First-principles data

Calculations on zinc-blende cadmium sulfide with LDA yield a volume per atom of 24.4 Å3/atom. As measured, it has a volume of 24.81 Å³/atom (diffraction).

Calculations on monoclinic BiSbSnTe4 in C2/m with rVV10 yield a volume per atom of 34.8 Å3/atom.

With PBEsol, we obtain for monoclinic AlAs3Ga2In2P2 in Cm a volume per atom of 23.7 Å3/atom.

Calculations on orthorhombic ordered In0.5Ga0.5P in Pmn2_1 with PBEsol yield a volume per atom of 22.6 Å3/atom.

With MACE-MPA-0+D3(BJ) (machine-learned potential), we obtain for tetragonal barium zirconium tin oxide Ba2ZrSnO6 in P4/mmm a volume per atom of 14.8 Å3/atom.

With MACE-MPA-0 (machine-learned potential), we obtain for sinoite (disilicon dinitride oxide) a volume per atom of 12.2 Å3/atom. Measurements on it find a volume of 11.76 Å³/atom (diffraction).

With PBE, we obtain for monoclinic calcium tin lead oxide Ca4SnPbO8 in P2/m a volume per atom of 13.8 Å3/atom.

With PET-OMAD-S (machine-learned potential), we obtain for full-Heusler Ga2IrLi a volume per atom of 13.6 Å3/atom. In experiments on it, the volume is 13.53 Å³/atom (diffraction).

Calculations on hexagonal intermetallic FeCo2 in P-6m2 with PET-OMat-S (machine-learned potential) yield a volume per atom of 10.0 Å3/atom.

With PBEsol, we obtain for tetragonal tin lead sulfide SnPbS2 in P4/mmm a volume per atom of 24.6 Å3/atom.

With MACE-MPA-0 (machine-learned potential), we obtain for trigonal chromium manganese telluride CrMnTe2 in P-3m1 (remark: doubtful: it relaxed to a cell whose proportions differ from the given one's by over 8%) a volume per atom of 23.5 Å3/atom.

With PBE, we obtain for orthorhombic strontium bromide (SrBr2) in Pnma a volume per atom of 36.3 Å3/atom. As measured, SrBr2 (Pnma) has a volume of 37.65 Å³/atom (diffraction).

With r2SCAN+rVV10, we obtain for hexagonal boron nitride (BN) in P-6m2 a volume per atom of 8.8 Å3/atom. Measurements on BN (F-43m) find a volume of 5.91 Å³/atom (diffraction).

With PET-MAD-S 1.6 (machine-learned potential), we obtain for monoclinic AsBiCu4P2S4 in Pm a volume per atom of 19.5 Å3/atom.

Calculations on tetragonal intermetallic NiAgCu2 in P4mm with MACE-MPA-0 (machine-learned potential) yield a volume per atom of 13.3 Å3/atom.

With PBEsol, we obtain for monoclinic cesium potassium lead oxide Cs3KPb2O6 in Pm a volume per atom of 21.2 Å3/atom.

Calculations on cubic perovskite barium titanate with LDA yield a volume per atom of 12.3 Å3/atom. As measured, it has a volume of 13.14 Å³/atom (298 K, diffraction).

With r²SCAN, we obtain for monoclinic hafnium molybdenum tungsten oxide Hf2MoWO10 in Cm a volume per atom of 13.5 Å3/atom.

Calculations on tetragonal intermetallic Ti4AgCu in P4/mmm with CHGNet 0.3.0 (machine-learned potential) (remark: doubtful: it relaxed to a cell whose proportions differ from the given one's by over 8%) yield a volume per atom of 16.4 Å3/atom.

Calculations on rhombohedral ordered Sn0.25Si0.75 in R3m with PBEsol yield a volume per atom of 23.3 Å3/atom.

With PBEsol, we obtain for VRuSi in F-43m a volume per atom of 15.1 Å3/atom.

Calculations on cubic O6PrSbSr2 in Fm-3m with PBEsol yield a volume per atom of 15.1 Å3/atom.

Calculations on monoclinic copper diphosphide (CuP2) in P2_1/c with PBEsol yield a volume per atom of 15.6 Å3/atom. Measurements on it find a volume of 16.14 Å³/atom (diffraction).

With PET-MAD-S 1.6 (machine-learned potential), we obtain for monoclinic Hg3Se2Te4Zn3 in Cm a volume per atom of 29.9 Å3/atom.

Calculations on ZrO2 in P42/nmc with PBEsol yield a volume per atom of 11.1 Å3/atom. Measurements on it find a volume of 11.13 Å³/atom (diffraction).

With PBE, we obtain for rhombohedral molybdenum tungsten carbide MoW2C3 in R32 a volume per atom of 10.5 Å3/atom.

Calculations on tetragonal calcium manganese silicide CaMnSi in P4/nmm with MACE-MPA-0 (machine-learned potential) yield a volume per atom of 20.0 Å3/atom. In the lab, it shows a volume of 20.82 Å³/atom (diffraction).

With PBE, we obtain for Sr4HfZrSn2O12 in I4/m a volume per atom of 14.1 Å3/atom.

Calculations on InGaPAs in R3m with PET-MAD-S 1.6 (machine-learned potential) yield a volume per atom of 24.3 Å3/atom.

With MACE-MPA-0 (machine-learned potential), we obtain for monoclinic iridium platinum silicide IrPtSi2 in P2_1/m a volume per atom of 14.9 Å3/atom.

Calculations on triclinic K2Li8NbO10Ta in P1 with PBEsol yield a volume per atom of 10.8 Å3/atom.

With PET-OMAD-S (machine-learned potential), we obtain for Sn2PbSi3Ge6 in Cm a volume per atom of 25.0 Å3/atom.